Simulation summary

At the DFT-LDA level, B1 Mg3 N3 [No. 123] (-2% biaxial strain parallel to (001)) shows a cell volume per atom of 10.0 Å³ per atom. When unstrained B1 Mg3 N3 (P63/mmc) is measured, the volume is 12.46 Å³/atom (diffraction). According to PET-OMAD-S (machine-learned potential), MgCdSSe [P3m1] (-1.5% biaxial strain in the (0001) plane) has a cell volume per atom of 24.9 Å³ per atom. According to SevenNet-0 (machine-learned potential), Mg9InSi2 [P4/mmm] has a cell volume per atom of 20.7 Å³ per atom. According to rSCAN, Li3 Ta1 Te4 [No. 215] has a cell volume per atom of 36.9 Å³ per atom. At the PET-OMat-S (machine-learned potential) level, C2 S2 Sc1 Y3 [No. 156] shows a cell volume per atom of 18.2 Å³ per atom. According to MACE-MPA-0+D3(BJ) (machine-learned potential), Ba1 O6 Pb1 S1 [No. 149] has a cell volume per atom of 14.8 Å³ per atom. At the DFT (r2SCAN) level, Al3 Bi1 In3 P5 [No. 8] shows a cell volume per atom of 24.7 Å³ per atom. At the DFT (PBEsol) level, Ca2 Ni2 Zn1 [No. 71] (-0.8% biaxial strain parallel to (100)) shows a cell volume per atom of 18.3 Å³ per atom. According to PET-OMat-S (machine-learned potential), Ga1 In3 P3 Sb1 [No. 160] (ε_[1$\bar{1}$00] = +3%, uniaxial) has a cell volume per atom of 27.7 Å³ per atom. At the HISS level, In3 Pd2 [No. 164] (ε_[11$\bar{2}$0] = -1%, uniaxial) shows a cell volume per atom of 19.7 Å³ per atom. At the r²SCAN+SOC level, Ti2NbC2 [C2/c] shows a cell volume per atom of 12.5 Å³ per atom. According to AM05, Cr1 Ni3 Zn2 [No. 123] has a cell volume per atom of 11.2 Å³ per atom. At the hybrid DFT (HSE06) level, Mg1 O1 Y3 [No. 221] shows a cell volume per atom of 22.6 Å³ per atom. At the GFN1-xTB (tight binding) level, InGa2P2As [I-4m2] (+1.2% biaxial strain in the (001) plane) shows a cell volume per atom of 23.9 Å³ per atom. At the r²SCAN+D3(BJ) level, Ga2 H6 Sr1 [No. 160] shows a cell volume per atom of 14.7 Å³ per atom. At the SOGGA level, In1 Ta3 [No. 123] shows a cell volume per atom of 18.2 Å³ per atom. At the PBEsol+D3(BJ) level, As1 Mg2 P3 Sn2 [No. 5] (+1.5% biaxial strain parallel to (001)) shows a cell volume per atom of 25.1 Å³ per atom. At the r²SCAN+rVV10 level, Hf3 O8 W1 [No. 187] shows a cell volume per atom of 12.5 Å³ per atom. According to PET-OMat-S (machine-learned potential), Ag1 Pt2 Zr1 [No. 139] has a cell volume per atom of 17.1 Å³ per atom. According to DFT (PBEsol), Br2 Cs1 I4 In2 Y1 [No. 1] (ε_[001] = +1%, uniaxial) has a cell volume per atom of 44.5 Å³ per atom. At the DFT (PBEsol) level, Al3 Ti4 [No. 191] shows a cell volume per atom of 15.9 Å³ per atom. At the SevenNet-0 (machine-learned potential) level, Al1 In1 La2 O6 [No. 148] shows a cell volume per atom of 12.8 Å³ per atom. According to PET-MAD-S 1.6 (machine-learned potential), Al2 Ga1 P3 [No. 44] has a cell volume per atom of 20.4 Å³ per atom. According to BEEF-vdW, L11 PdAg has a cell volume per atom of 17.0 Å³ per atom. According to hybrid DFT (HSE06), BaAg3Sn [Fmm2] has a cell volume per atom of 26.7 Å³ per atom. At the r²SCAN+D3(BJ) level, orthorhombic-II ZrO$_{2}$ shows a cell volume per atom of 10.0 Å³ per atom. Experiment gives ZrO2 (P21/c) a volume of 11.70 Å³/atom (diffraction). According to DFT (r2SCAN), Al1 V1 [No. 65] has a cell volume per atom of 14.0 Å³ per atom. At the hybrid DFT (HSE06) level, As1 Rb1 Sn1 [No. 156] shows a cell volume per atom of 33.9 Å³ per atom. According to HISS, CaPtCu2 [R3m] has a cell volume per atom of 19.4 Å³ per atom. According to hybrid DFT (HSE06), Ge1 Li2 Si1 Sr2 [No. 99] has a cell volume per atom of 24.5 Å³ per atom. At the DFT-LDA level, B2 TiRu [No. 221] (ε_[111] = -1.5%, uniaxial) shows a cell volume per atom of 13.7 Å³ per atom. As measured, unstrained TiRu (Pm-3m) has a volume of 14.42 Å³/atom (diffraction). At the r²SCAN+SOC level, Cu1 Ir2 Ti1 [No. 123] shows a cell volume per atom of 13.7 Å³ per atom.